Calculated properties

hexagonal MoP / AM05 / computed band gap 0.0 eV [measured: band gap = 0 eV (a metal, no gap)]
L12 TiZn3 / optB86b-vdW / computed band gap 0.0 eV
3C-SiC [F-43m], (110) surface, 4.6 Å film, hydrogen-capped / revPBE / computed band gap 2.8 eV [measured: bulk SiC (3C, F-43m): band gap = 2.3 eV (indirect)]
corundum-type In2O3 [R-3c] / WC / computed band gap 0.8 eV [measured: band gap = 3.0 eV (corundum type, approximate)]
cubic zinc tin telluride Zn3SnTe4 [Pm-3m] / GGA-PBEsol / computed band gap 0.0 eV
monoclinic SnGeTe2 [Cm], (010) surface, film thickness 6.4 Å / HSE / computed band gap 0.6 eV
A-type Y2O3 [P-3m1], (11-20) surface, 3.6 Å film / HSE06@PBE / computed band gap 4.2 eV [measured: bulk Y2O3 (Ia-3): band gap = 5.8 eV]
orthorhombic ZrGeTe4 [Cmc21], (110) surface, film thickness 3.9 Å / r²SCAN / computed band gap 1.5 eV [measured: ZrGeTe4 (Cmc21): optical gap = 0.5 eV (roughly, an indirect gap, at room temperature, from a Tauc plot, on bulk flakes)]
ZrGeO4 [C2/m] / HSE06@PBE / computed band gap 5.5 eV
Al8Te4SeS3, sheet / GLLB-SC / computed band gap 2.3 eV
quartz (SiO2) [P3221] / GGA-PBEsol / computed band gap 5.6 eV [measured: band gap = 8.6 eV (XPS valence edge plus core-level electron energy loss onset)]
delafossite AgGaO2 [R-3m] / WC / computed band gap 0.6 eV [measured: band gap = 2.4 eV (α)]
trigonal In2TeSe [P3m1], two-dimensional (2D) nanosheet, N = 3 layers / HSE06@PBE / computed band gap 1.2 eV
TlI [Cmcm], sheet, 3 layers / HSE06@PBE / computed band gap 2.7 eV [measured: bulk TlI (Cmcm): band gap = 2.8 eV]
orthorhombic TiSiO4 [Imm2], (110) surface, film thickness 4.9 Å / LAK / computed band gap 0.7 eV
monoclinic HfZr3C2Si2 [Pm] / GGA-PBE / computed band gap 0.0 eV
monoclinic SnSSe [C2/m], two-dimensional (2D) nanosheet, N = 3 layers / r2SCAN+D3(BJ) / computed band gap 1.2 eV [measured: SnSSe (alloy, P-3m1): band gap = 1.59 eV (nanostructure, diffuse reflectance)]
monoclinic Bi2Te2Se [P2/m] / HSE06@PBE / computed band gap 0.6 eV [measured: Bi2Te2Se (R-3m): band gap = 0.3 eV (n-type)]
cubic aluminum indium arsenide AlIn3As4 [P-43m] / PBE0 / computed band gap 1.6 eV
trigonal indium aluminum antimonide InAlSb2 [P3m1] / PBE0@PBE / computed band gap 1.6 eV
orthorhombic magnesium cadmium mercury telluride MgCdHgTe3 [Imm2], (010) surface, film thickness 6.9 Å / HSE06@PBE / computed band gap 2.0 eV
tetragonal Ga2PAs [P-4m2], (100) surface, film thickness 5.9 Å / GGA-PBEsol (remark: doubtful: the gap is so narrow that the bands may be crossed or inverted) / computed band gap 0.1 eV [measured: bulk Ga2PAs (alloy, F-43m): band gap = 2.0 eV (300 K)]
monoclinic gold thallium iodide AuTlI4 [P21/c], two-dimensional (2D) nanosheet, N = 2 layers / HSE06@PBE / computed band gap 0.9 eV
zincblende SiGe, (110) surface, d_slab = 5.9 Å, hydrogen termination / r²SCAN / computed band gap 1.8 eV [measured: Si0.5Ge0.5 (alloy, amorphous): optical gap = 1.43 eV (film, hydrogenated a-Si,Ge:H, about 50 at.% Ge, magnetron sputtered, Tauc plot)]
monoclinic Mo4S3Se5 [Pm] / HSE06@PBE / computed band gap 1.3 eV
tetragonal cesium thallium tin chloride Cs3TlSn2Cl12 [P-4m2] / HSEsol / computed band gap 3.9 eV
tetragonal ScAlTaVO8 [I-4] / HSE / computed band gap 3.7 eV
rhombohedral WSeTe [R3m], two-dimensional (2D) nanosheet, N = 3 layers / B3LYP / computed band gap 1.1 eV
2H-CuAlO2 [P63/mmc] / HSE / computed band gap 3.5 eV
MgZnSe2 [R3m] / HSE06@PBE / computed band gap 2.8 eV
rhombohedral Li3SbS3 [R-3] / WC / computed band gap 2.0 eV
Si, (111) surface, d_slab = 12.6 Å, hydrogen termination / HSEsol / computed band gap 1.6 eV [measured: bulk Si (crystalline, Fd-3m): band gap = 1.1 eV]